Cu [Fm-3m], +1% biaxial strain in the (001) plane by EAM (force field) -> volume 11.9 Å³ per atom [experimental value: unstrained Cu (Fm-3m): volume 11.58 Å³/atom (diffraction)]
hexagonal BLuRu [P-62m] by PET-OMAD-S (machine-learned potential) -> volume 13.7 Å³ per atom
PtSi [Pmmn] by GGA-PBEsol -> volume 14.3 Å³ per atom [experimental value: PtSi (Pnma): volume 14.95 Å³/atom (diffraction)]
tetragonal HfO4Zr [P-4m2] by PET-OMat-S (machine-learned potential) -> volume 11.4 Å³ per atom
tetragonal GeSb2Te4 [I-4m2] by GGA-PBE -> volume 33.0 Å³ per atom
rhombohedral Cd2KO3Rb [R-3m], at 2 GPa by GGA-PBE -> volume 25.3 Å³ per atom
tetragonal BaO4RuSr [I4mm], biaxially strained by -3% in the (001) plane by GGA-PBE -> volume 14.2 Å³ per atom
orthorhombic CMoSnTa [Pmm2] by GGA-PBEsol -> volume 17.6 Å³ per atom
Ruddlesden-Popper O4Sr2Zr [I4/mmm] by GGA-PBE -> volume 15.7 Å³ per atom
NaBiS2 [R-3m], +3% uniaxial strain along [11-20] by GGA-PBE -> volume 24.8 Å³ per atom
orthorhombic GeSiZr2 [Pmn21], biaxially strained by -3% in the (001) plane by PET-OMat-S (machine-learned potential) -> volume 17.6 Å³ per atom
antifluorite Rb2Se [Fm-3m], biaxially strained by +0.8% in the (110) plane by PET-MAD-S 1.6 (machine-learned potential) -> volume 43.6 Å³ per atom [experimental value: unstrained Rb2Se (Fm-3m): volume 42.97 Å³/atom (diffraction)]
rhombohedral Mn3NPt [R-3m], at 8 GPa by SevenNet-0 (machine-learned potential) -> volume 10.3 Å³ per atom [experimental value: Mn3NPt (Pm-3m) at ambient pressure: volume 12.53 Å³/atom (diffraction)]
monoclinic O6Se2TiZr3 [Pm], at 6 GPa by DFT-LDA -> volume 13.6 Å³ per atom
tetragonal Al3Sb [I4/mmm] by GGA-PBEsol -> volume 19.3 Å³ per atom
monoclinic S2Se3Te3Zn8 [Pm], biaxially strained by -1.5% in the (001) plane by CHGNet 0.3.0+D3(BJ) (machine-learned potential) -> volume 23.4 Å³ per atom